Calculations on monoclinic Fe2CuNaS4 [No. 7] with r²SCAN yield a calculated VBM–CBM gap of 0.9 eV. Calculations on CaGa2N2 [R-3m] with HSE06 yield a calculated VBM–CBM gap of 2.4 eV. With HSEsol, we obtain for trigonal Y4Ge2BrCl3 [No. 156] a calculated VBM–CBM gap of 0.4 eV. With HSE06, we obtain for cubic UPbBa2O6 [No. 225] a calculated VBM–CBM gap of 2.6 eV. With r2SCAN+D3, we obtain for hexagonal phosphorus pentafluoride (PF5) [No. 194] a calculated VBM–CBM gap of 8.6 eV. With r2SCANh, we obtain for trigonal AcRa2SbO6 [No. 164] a calculated VBM–CBM gap of 3.4 eV. Calculations on hexagonal Ta4CN3 [No. 187] with r²SCAN yield a calculated VBM–CBM gap of 0.0 eV. Calculations on CsYCdSe3 [Cmcm] with HSE06 yield a calculated VBM–CBM gap of 3.1 eV. As measured, CsYCdSe3 (Cmcm) has an optical gap of 2.54 eV (for light along the 11.1 Å axis, at an unstated temperature, by optical absorption, on a single crystal). With r2SCANh, we obtain for marcasite lithium superoxide a calculated VBM–CBM gap of 1.8 eV. With DD-r2SCANH with spin-orbit coupling, we obtain for cubic Ac2Pb2O7 [No. 227] a calculated VBM–CBM gap of 2.3 eV. Calculations on KSr3GeCl3 [I4mm] with HSEsol yield a calculated VBM–CBM gap of 0.8 eV. With r²SCAN, we obtain for perovskite lanthanum tungsten nitride a calculated VBM–CBM gap of 1.5 eV. Experimentally, it has a band gap of 1.2 eV (powder). Calculations on monoclinic ZrGa2O4 [No. 10] with r²SCAN yield a calculated VBM–CBM gap of 2.8 eV. With G0W0 with spin-orbit coupling, we obtain for B1 rubidium chloride a calculated VBM–CBM gap of 8.3 eV. Experimentally, RbCl (Fm-3m) has a band gap of 8.5 eV. Calculations on rhombohedral Y4Ba3O9 [No. 167] with r²SCAN yield a calculated VBM–CBM gap of 4.4 eV. Measurements on Y4Ba3O9 (R3) find a band gap of 5.59 eV (powder, diffuse reflectance). Calculations on tetragonal Be2LiNaAs2 [No. 129] with HSE06 yield a calculated VBM–CBM gap of 1.8 eV. Calculations on trigonal potassium hexafluororhenate(IV) (K2ReF6) [No. 164] with r²SCAN yield a calculated VBM–CBM gap of 2.6 eV. With HSE06, we obtain for tetragonal Zr2SrBaO6 [No. 123] a calculated VBM–CBM gap of 4.8 eV. Calculations on Na2Ba2OTe2 [I4/mmm] with DD-RSH-CAM with spin-orbit coupling yield a calculated VBM–CBM gap of 2.9 eV. Calculations on hexagonal InTmF6 [No. 174] with HSE06 (remark: 4f levels left out) yield a calculated VBM–CBM gap of 7.3 eV. Calculations on Pb2AlTaO6 [Fm-3m] with DD-r2SCANH with spin-orbit coupling yield a calculated VBM–CBM gap of 3.9 eV. With r²SCAN, we obtain for rhombohedral NbPrBa2O6 [No. 148] (remark: 4f levels left out) a calculated VBM–CBM gap of 3.6 eV. Calculations on Li3TlI4 [I-42m] with PBE yield a calculated VBM–CBM gap of 3.2 eV. With r²SCAN, we obtain for LiIrS2 [R-3m] a calculated VBM–CBM gap of 1.3 eV. With r2SCAN+U, we obtain for orthorhombic MnBeF4 [No. 63] a calculated VBM–CBM gap of 4.7 eV. Calculations on Na5Sm2NbO8 [P2/m] with HSE06 (remark: 4f levels left out) yield a calculated VBM–CBM gap of 5.3 eV. Calculations on cubic OsTi3 [No. 223] with r²SCAN yield a calculated VBM–CBM gap of 0.0 eV. With PBEsol, we obtain for monoclinic K4CO5 [No. 4] a calculated VBM–CBM gap of 2.5 eV. With r2SCAN+rVV10, we obtain for orthorhombic FeTeI [No. 31] a calculated VBM–CBM gap of 0.6 eV. Calculations on Ba2CuHgO4 [P4/mmm] with HSE06 yield a calculated VBM–CBM gap of 2.0 eV. With r²SCAN, we obtain for Cs2AlF5 [P4/mmm] a calculated VBM–CBM gap of 6.6 eV. With r²SCAN, we obtain for trigonal ZrTl2F6 [No. 164] a calculated VBM–CBM gap of 5.4 eV.